Calculations on ZnHg2SSe2 (P3m1) (at 3 GPa) with GGA-PBEsol yield a mean atomic volume of 19.8 Å³ per atom.
With r²SCAN, we obtain for Ta5Mo (Cmmm, orthorhombic) (external pressure of 12 GPa) a mean atomic volume of 16.8 Å³ per atom.
With rev-vdW-DF2, we obtain for W2MoGe2Si4 (Fmm2) a density of electronic states g(E) within roughly 0.2 eV on either side of the Fermi level of 0.138 states/eV per atom.
With GGA-PBEsol, we obtain for Li8Cu (I4/mmm) (-1% biaxial strain in the (100) plane) a density of electronic states g(E) within roughly 0.2 eV on either side of the Fermi level of 0.460 states/eV per atom, a strain energy of 0.591 meV/atom and a mean biaxial stress (tension positive) of -0.327 GPa.
Calculations on TiW3S6Se2 (R-3m, rhombohedral) with r²SCAN+rVV10 yield a mean atomic volume of 18.5 Å³ per atom.
Calculations on Pd4Cu3Ag2 (Immm) with r²SCAN yield a density of electronic states g(E) within roughly 0.2 eV on either side of the Fermi level of 0.426 states/eV per atom.
Calculations on Ru5Rh (C2/m) (+1.2% biaxial strain in the (001) plane) with SevenNet-0 (machine-learned potential) yield a strain energy of 1.991 meV/atom and a mean biaxial stress (tension positive) of 1.929 GPa.
Calculations on VPt3Se4Te4 (P3m1, trigonal) (without spin polarization) with r²SCAN+D3(BJ) yield a mean atomic volume of 23.1 Å³ per atom.
Calculations on cation-ordered rock-salt lithium orthoniobate with DD-RSH-CAM yield a theoretical electronic band gap of 7.30 eV.
With HSE, we obtain for SrWO4 (strontium tungstate) (I41/amd, tetragonal) a c33 of 138.9 GPa, a c44 of 23.02 GPa, a Poisson's ratio (Voigt–Reuss–Hill average) of 0.336, a longitudinal wave velocity of the polycrystalline aggregate of 4.197 km/s, a polycrystalline transverse sound velocity of 2.084 km/s and an elastic Debye temperature θ_D of 270.2 K.
Calculations on Mg3Nb2O8 (C2/m, monoclinic) with MACE-MPA-0+D3(BJ) (machine-learned potential) yield a mean atomic volume of 12.0 Å³ per atom.
With PBEsol+SOC, we obtain for USn3 (Pm-3m, cubic) (remark: not the ground state; doubtful) a largest atomic spin magnetic moment of 0.865 μB.
With MACE-MPA-0 (machine-learned potential), we obtain for ZrTiO4 (I-4m2) a mean atomic volume of 13.4 Å³ per atom.
Calculations on RbCaSbBr6 (P-31m, trigonal) with HLE17 yield a conduction-band effective mass of 1.53 m_0.
With rVV10, we obtain for C4H4GaI3N2 (P-1, triclinic) ((010) plane strained biaxially by -1.2%) a theoretical minimum direct band gap of 2.088 eV.
Calculations on Ir4AuSn5 (P4/mmm, tetragonal) (with the lattice vectors of Co4AuSn5) with GGA-PBEsol (remark: doubtful) yield a density of electronic states g(E) within roughly 0.2 eV on either side of the Fermi level of 0.647 states/eV per atom.
Calculations on Ni3Fe (Pmmn, orthorhombic) with GAM yield a net magnetic moment μ of 1.20 Bohr magnetons per atom. Measurements on Ni3Fe (Cu3Au type, Pm-3m) find a saturation moment per atom of 1.2 μB (ordered, approximate).
Calculations on TaSi3CGe3 (P3m1, trigonal) with GFN1-xTB (tight binding) yield a mean atomic volume of 19.2 Å³ per atom.
Calculations on ordered RbSbTe0.5Se1.5 (P1, triclinic) with GGA-PBEsol yield a mean atomic volume of 37.4 Å³ per atom.
Calculations on CO2 (carbon dioxide) (P42/mnm, tetragonal) with PBEsol+D3 (remark: without LO-TO splitting) yield a top zone-centre optical mode of 2332 cm^-1. Measurements on CO2 (alpha-CO2 (cubic), Pa-3) find a highest zone-centre phonon of 2344 cm⁻¹ (film, 65 K, infrared transmission spectroscopy).
With GGA-PBEsol, we obtain for MnFe3PtNi3 (Cm, monoclinic) (shear strain of +3.6% between the [010] and [001] directions) (remark: not the ground state) a mean nearest-neighbour distance of 2.468 Å, a distance from iron to the closest atom in its first coordination shell of 2.430 Å and a maximum distance from Fe to its first-shell neighbors of 2.621 Å.
With HSE, we obtain for BaYPt4 (F-43m) a density of electronic states g(E) within roughly 0.2 eV on either side of the Fermi level of 0.488 states/eV per atom.
With r²SCAN, we obtain for Ca2CrN3 (P-1) a bulk modulus K of 110 GPa.
Calculations on Ca2Ge3O8 (C2/m, monoclinic) with r²SCAN yield a conduction-band effective mass of 0.38 m_0.